rigid-ion Morse (force field) gives silicon(IV) oxide (SiO2) in C2/c, monoclinic (remark: doubtful: it relaxed to a cell whose proportions differ from the given one's by over 8%) an average volume per atom of 13.3 Å^3/atom. Experimentally, it has a volume of 17.22 Å³/atom (diffraction). PBE gives Nb2CoB2 in P4/mnc, tetragonal a calculated Eg sampled on the k-grid (possibly larger than the full-zone gap, set to 0 when less than 0.1 eV) of 0.00 eV.